{"formula": "CdMg2ZnO4", "sg": "Amm2", "case": "-1.2% biaxial strain in the (001) plane", "xc": "DFT-PBEsol", "longest center-to-vertex distance in the Zn coordination polyhedron [Å]": 2.019, "ε_⊥ (normal to the (001) plane) [%]": 1.202}
{"formula": "hcp elemental silver", "sg": "P63/mmc", "case": "-3.6% biaxial strain in the (0001) plane, other dimensions held", "xc": "DFT (r2SCAN)", "remark": "doubtful", "strain energy per atom [meV per atom]": 39.61}
{"formula": "Ca3Ag3AsP2", "sg": "P-6", "xc": "r2SCAN+rVV10", "calculated band gap [eV]": 0.00}
{"formula": "Ga7AlSb8", "sg": "P3m1", "xc": "TPSS", "remark": "doubtful: it includes the strain energy of another functional's geometry", "formation enthalpy [eV per atom]": -0.12}
{"formula": "SbAsF6", "sg": "Pm", "xc": "PET-MAD-S 1.6+D3(BJ) (machine-learned potential)", "remark": "doubtful: it relaxed to a cell whose proportions differ from the given one's by over 8%", "frequency of the lowest Γ-point optical mode (negative values denote imaginary frequencies) [cm^-1]": 45.28}
{"formula": "InAuAl2P4", "sg": "Pmm2", "xc": "AM05", "remark": "doubtful: it includes the strain energy of another functional's geometry", "formation enthalpy [eV per atom]": -0.18}
{"formula": "GaAlN2", "sg": "P3m1", "case": "+3.6% biaxial strain in the (0001) plane, other dimensions held", "xc": "MACE-MPA-0+D3(BJ) (machine-learned potential)", "strain energy per atom [meV per atom]": 37.97, "average of the two in-plane principal stresses (tension taken as positive) [GPa]": 14.55}
{"formula": "TaNbMo3", "sg": "R3m", "case": "+3.6% uniaxial strain along [1-100]", "xc": "DFT (r2SCAN)", "average DOS within approximately ±0.2 eV of the Fermi level [states/eV per atom]": 0.502, "strain energy per atom [meV per atom]": 14.16, "σ (uniaxial, tension positive) [GPa]": 7.194}
{"formula": "AlGa2N3", "sg": "Imm2", "case": "+1.5% biaxial strain in the (001) plane", "xc": "DFT-PBEsol", "remark": "without LO-TO splitting", "highest Γ-point phonon frequency [cm^-1]": 683}
{"formula": "Rb2SrSnBr6", "sg": "P21/c", "xc": "SevenNet-0 (machine-learned potential)", "remark": "without LO-TO splitting", "highest Γ-point phonon frequency [cm^-1]": 145}
{"formula": "KLiCoO2", "sg": "C2/m", "xc": "DFT (r2SCAN)", "highest spin moment of any atom [μ_B]": 2.490}
{"formula": "Li2AuSb", "sg": "F-43m", "case": "on the lattice of Li2AgSb", "xc": "DFT (r2SCAN)", "mean nearest-neighbour (NN) spacing [Å]": 2.858, "average Au-site bond length (8 nearest neighbors) [Å]": 2.858}
{"formula": "InGa3As3Sb", "sg": "Pmm2", "xc": "PW91", "remark": "doubtful: it includes the strain energy of another functional's geometry", "formation enthalpy [eV per atom]": -0.26}
{"formula": "SrPbTi2O6", "sg": "I4mm", "case": "-2.25% uniaxial strain along [001], other dimensions held", "xc": "DFT-PBEsol", "remark": "doubtful", "shortest Ti nearest-neighbour distance [Å]": 1.846, "longest center-to-vertex distance in the Ti coordination polyhedron [Å]": 2.056}
{"formula": "Sc2MgO4", "sg": "R3m", "xc": "DFT-PBEsol", "static relative permittivity": 20.4}
{"formula": "yttrium orthoaluminate (YAlO3)", "sg": "R32", "case": "+2.4% uniaxial strain along [1-100], other dimensions held", "xc": "DFT-PBEsol", "calculated band gap [eV]": 3.94}
{"formula": "Zn2Hg2Se3Te", "sg": "Pm", "case": "-1.2% uniaxial strain along [100]", "xc": "DFT-PBEsol", "strain energy per atom [meV per atom]": 0.918, "σ (uniaxial, tension positive) [GPa]": -0.911}
{"formula": "Ta3VO10", "sg": "Pm", "case": "at 12 GPa", "xc": "PBEsol+U", "mean atomic volume [Å³ per atom]": 11.9}
{"formula": "W2RuPt", "sg": "Pmm2", "xc": "DFT (LDA)", "average DOS within approximately ±0.2 eV of the Fermi level [states/eV per atom]": 0.780, "average v_F [10⁵ m/s]": 4.201}
{"formula": "2H-SiC", "sg": "P63mc", "case": "-1% biaxial strain in the (11-20) plane", "xc": "MACE-MPA-0 (machine-learned potential)", "mean atomic volume [Å³ per atom]": 10.5, "lab value": "unstrained SiC (P63mc): volume = 10.34 Å³/atom (diffraction)"}
{"formula": "Pt2CuAl", "sg": "P4/mmm", "case": "+3.6% uniaxial strain along [001], other dimensions held", "xc": "DFT-PBE", "average DOS within approximately ±0.2 eV of the Fermi level [states/eV per atom]": 0.221}
{"formula": "ScSbSe2Te", "sg": "R3m", "xc": "PBE+D3(BJ)", "formation enthalpy [eV per atom]": -0.85}
{"formula": "MnFe2", "sg": "Cmme", "case": "+1.6% biaxial strain in the (100) plane", "xc": "DFT-PBEsol", "net magnetic moment μ [Bohr magnetons per atom]": 1.71}
{"formula": "Sc2S2Se", "sg": "P-3m1", "xc": "PET-OMat-S+D3(BJ) (machine-learned potential)", "K_0 [GPa]": 33}
{"formula": "Al4NAsSb2", "sg": "R3m", "xc": "DFT-PBE", "average DOS within approximately ±0.2 eV of the Fermi level [states/eV per atom]": 0.194}
{"formula": "nickel chromate (NiCrO4)", "sg": "Cmcm", "case": "+1% uniaxial strain along [100]", "xc": "DFT-PBE", "net magnetic moment μ [Bohr magnetons per atom]": 0.33}
{"formula": "dinickel boride (Ni2B)", "sg": "I4/mcm", "xc": "SevenNet-l3i5 (machine-learned potential)", "mean atomic volume [Å³ per atom]": 8.7, "lab value": "volume = 8.82 Å³/atom (diffraction)"}
{"formula": "Co3Pt2Ni3", "sg": "Pm", "case": "+1.5% uniaxial strain along [010]", "xc": "EAM (force field)", "strain energy per atom [meV per atom]": 1.191, "σ (uniaxial, tension positive) [GPa]": 2.126}
{"formula": "HfZr", "sg": "Pm-3m", "case": "at 3 GPa", "xc": "rev-vdW-DF2", "calculated band gap [eV]": 0.00}
{"formula": "antifluorite lithia", "case": "at 6 GPa", "xc": "DFT-PBE", "hole effective mass m_h* harmonically averaged over directions [m_e]": 1.349}
{"formula": "lanthanum scandate (LaScO3)", "sg": "I4/mcm", "xc": "hybrid DFT (HSE06)", "calculated min. direct gap [eV]": 4.709, "lab value": "LaScO3 (Pnma): band gap = 6.0 eV (onset of optical conductivity)"}
{"formula": "InGa2Al3As6", "sg": "P31m", "xc": "DFT (r2SCAN)", "density ρ [g/cm³]": 4.588, "mean nearest-neighbour (NN) spacing [Å]": 2.469, "cell parameter a [Å]": 7.016, "c-axis lattice parameter [Å]": 6.662, "average As-site bond length (4 nearest neighbors) [Å]": 2.488}